Q: What does PBEsol give for GaTaC<sub>2</sub> (space group R3m)?
A: The computed maximum bandgap in the neighbourhood of the Fermi energy is 0.598 eV and the computed highest occupied to lowest unoccupied eigenvalue gap is 0.598 eV.

Q: What does WC give for NaSn<sub>3</sub> (space group Pm-3m)?
A: The average volume per atom is 26 Å³ per atom.

Q: What does PBEsol give for Cd<sub>3</sub>SeS<sub>2</sub> (space group Cmc2<sub>1</sub>)?
A: The enthalpy of formation is -0.6 eV atom⁻¹.

Q: What does PBEsol give for ordered Si<sub>2.5</sub>Ge<sub>0.5</sub>N<sub>4</sub> (space group R-3m)?
A: The crystallographic density D<sub>x</sub> is 4.498 g cm⁻³, the mean nearest-neighbour (NN) spacing is 1.817 angstrom, the lattice parameter a is 5.528 angstrom, the c-axis length is 13.61 angstrom, the average distance from Ge to its 4 nearest neighbors is 1.952 angstrom and the average distance from Si to its 4 nearest neighbors is 1.845 angstrom.

Task: estimate the PET-OMat-S+D3(BJ) (machine-learned potential) result for the Hf<sub>Ti</sub> defect in cubic strontium titanate (site fraction 1/7).
Answer: energy of substitution -1.0 eV

Task: estimate the PBEsol result for Mg<sub>6</sub>LuSc (space group P-6m2).
Answer: density of states N(E) averaged over approximately E<sub>F</sub> ± 0.4 eV 0.764 states/eV per atom

Task: estimate the PBEsol result for TiPtNiAl<sub>3</sub> (space group Amm2).
Answer: lattice parameter a 3.685 angstrom, b-axis lattice constant 3.880 angstrom and c-axis length 11.70 angstrom

Task: estimate the LDA result for the (11-20) surface of Si3Ge2Sn (space group P3m1) (6.1 Å film, hydrogen-capped).
Answer: valence band maximum below the vacuum level 4.7 eV

Q: What does PBE give for monoclinic Ba<sub>2</sub>BiTaO<sub>6</sub>?
A: The lattice parameter a is 10.51 angstrom, the b-axis lattice constant is 6.087 angstrom, the c-axis length is 6.146 angstrom, the crystallographic density D<sub>x</sub> is 7.857 g cm⁻³, the mean nearest-neighbour (NN) spacing is 2.181 angstrom and the angle between the a and c axes of the conventional cell is 125.2 degrees.

Q: What does PBEsol give for ordered YSc<sub>0.5</sub>Al<sub>0.5</sub>N<sub>2</sub> (space group I4/mmm)?
A: The enthalpy of formation is -1.5 eV atom⁻¹.

Experiment gives ZrO2 (phase not stated) an electron affinity of 2.07 eV.
Task: estimate the PBE result for the (100) surface of ZrO2 (space group P42/nmc) (7.1 Å film).
Answer: EA 2.2 eV

Task: estimate the HSE06 result for a two-dimensional (2D) nanosheet of Bi<sub>2</sub>Se<sub>3</sub> (bismuth selenide).
Answer: valence band maximum below the vacuum level 6.4 eV

Q: What does revTPSS give for the N<sub>O</sub> defect (next to 1 Al, 1 La and 2 Y) in LaY<sub>2</sub>AlO<sub>6</sub> (space group R3) (doped with 16.7% nitrogen)?
A: The total spin moment m<sub>s</sub> of the cell is 1 μB and the largest local spin magnetic moment μ<sub>spin</sub> is 0.504 μB.

Experiment gives GaN (wurtzite, P63mc) an electron affinity of 4.1 eV (298 K).
Task: estimate the PBEsol result for the (11-20) surface plane of GaN (gallium nitride) (space group R-3m) (t<sub>film</sub> = 9.4 Å).
Answer: EA 3.8 eV

Experiment gives VOCl (Pmmn) a = 3.78, b = 3.3, c = 7.91 Å (orthorhombic layered oxyhalide (FeOCl type), on the paper's own axes) and a density of 3.44 g/cm³ (FeOCl type, 298 K, pycnometer).
Q: What does r2SCAN+D3(BJ) give for VOCl (vanadium(III) oxychloride) (space group Pmmn)?
A: The lattice parameter a is 3.321 angstrom, the b-axis lattice constant is 3.750 angstrom, the c-axis length is 7.854 angstrom, the crystallographic density D<sub>x</sub> is 3.477 g cm⁻³, the mean nearest-neighbour (NN) spacing is 2.097 angstrom and the average interlayer distance d is 7.854 angstrom.

Q: What does PBEsol give for the (001) surface plane of BaMoS<sub>4</sub> (space group I4<sub>1</sub>/a) (t<sub>film</sub> = 12.2 Å)?
A: The computed E<sub>g</sub> is 1.1 eV.